Calculated properties

* C54 TiGe2: r2SCAN cell volume per atom 16 Å³ per atom [measured: volume 15.97 Å³/atom (diffraction)]